DFT results

| compound | symmetry | system | experiment | theory | remark | result |
|---|---|---|---|---|---|---|
| TaCs₃S₄ | I4̄2m, #121 | - | - | MN15-L | - | hole conductivity effective mass (directional harmonic mean) 2.506 m0 |
| B2 MnRh | - | - | MnRh (tetragonal CuAu (L1_0) type, P4/mmm): ordered moment = 2.3 μB (for Mn, 77 K, neutron diffraction) | WC | not the ground state; doubtful: the cell's symmetry or starting geometry may have kept it from a lower structure | D(E) averaged from about 0.4 eV below to about 0.4 eV above EF 1.184 states/eV per atom; maximum site-projected spin moment 3.366 μ_B |
| AlMnB | Cmmm, #65 | - | - | GGA-PBEsol | - | lowest optical-branch frequency at the BZ center (negative for an imaginary mode) 123.7 cm⁻¹ |
| ordered AlTa₀.₅Nb₀.₅O₄ | P2, #3 | - | - | DFT-LDA | doubtful: it includes the strain energy of another functional's geometry | ΔHf -3.26 eV/atom |
| CdTi2Mo | P4/mmm | - | - | GGA-PBEsol | without LO-TO splitting | top zone-centre optical mode 274 cm⁻¹ |
| cubic SnCo₂Nb | - | - | saturation moment per atom = 0.13 μB (L2_1) | r²SCAN | - | net magnetization 0.75 μ_B/atom |
| BiPd₆Ca | Cmmm, #65 | atomic ordering with Cmmm symmetry | - | r²SCAN | - | cell volume per atom 17.1 Å³/atom |
| C₇H₉NO₂S | P1, #1 | biaxial ε∥ = -0.75%, (100) plane | - | r²SCAN+D3(BJ) | - | strain energy per atom 0.079 meV per atom; ⟨σ∥⟩ (tension positive) -0.224 GPa |
| IrMg₃O₆ | R3̄, #148 | - | - | MACE-MPA-0 (machine-learned potential) | - | cell volume per atom 11.2 Å³/atom |
| CrCdO2 | R-3m | - | - | TM | doubtful: it includes the strain energy of another functional's geometry | ΔHf -1.54 eV/atom |
| CrCs₄GeBr₁₂ | R3̄m, #166 | - | - | HSE | - | calculated band gap 0.00 eV |
| Pb₂V | P6₂22, #180 | - | - | MACE-MPA-0 (machine-learned potential) | not the ground state; doubtful: it relaxed to a cell whose proportions differ from the given one's by over 8% | Hill-averaged shear modulus GH 10.98 GPa; E_VRH 30.26 GPa; elastic stiffness coefficient c11 53.54 GPa; elastic stiffness coefficient c12 33.52 GPa; elastic stiffness coefficient c13 32.55 GPa; elastic stiffness coefficient c33 70.94 GPa |
| Sr3Zn2Sn2 | Immm | -3% biaxial strain in the (001) plane | - | SevenNet-0 (machine-learned potential) | - | cell volume per atom 30.5 Å³/atom |
| CrCuSrS₃ | P2₁/m, #11 | 90° spin spiral | - | GGA-PBEsol | - | mean NN distance 2.419 angstrom |
| NiCo3Si8 | Cmmm | -1.6% biaxial strain in the (001) plane | - | PET-OMAD-S (machine-learned potential) | - | cell volume per atom 12.3 Å³/atom |
| CuPN2 | I-42d | - | - | r²SCAN | - | 50th-percentile optical transition energy 8.433 eV |
| Mn₄Co₃Fe₂ | C2/m, #12 | - | - | SevenNet-0 (machine-learned potential) | without LO-TO splitting | top zone-centre optical mode 266 cm⁻¹ |
| SnNbS₄ | C2/m, #12 | - | - | rev-vdW-DF2 | - | D(E) averaged from about 0.2 eV below to about 0.2 eV above EF 0.416 states/eV per atom |
| ordered Ga₀.₆Al₀.₄P₀.₄Sb₀.₆ | I4̄m2, #119 | - | - | HSE | - | calculated smallest direct gap 0.921 eV |
| SrTi3O7 | P21/m | +1% uniaxial strain along [100] | - | MACE-MPA-0 (machine-learned potential) | - | cell volume per atom 12.7 Å³/atom |
| C₈H₆O₄S₂W | P1̄, #2 | under an applied pressure of 3 GPa | - | rVV10 | doubtful: the cell isn't fully relaxed | calculated band gap 1.43 eV |
| ordered Mg₀.₂₅Zn₀.₇₅O | Pm, #6 | -0.75% strain applied along the [001] axis | - | rigid-ion Morse (force field) | - | strain energy per atom 0.205 meV per atom; uniaxial stress (tension positive) -0.746 GPa |
| dicobalt boride (Co₂B) | I4/mcm, #140 | ε = +1% along [110], all other strain components zero | unstrained Co2B (I4/mcm): saturation moment per atom = 0.5222 μB (single crystal, easy-axis spontaneous magnetization from Arrott-Belov plots) | SOGGA11 | - | net magnetization 0.67 μ_B/atom |
| ScYCs₂Se₄ | P3̄m1, #164 | biaxial ε∥ = +1.2%, (112̄0) plane | - | GLLB-SC | - | calculated band gap 3.24 eV |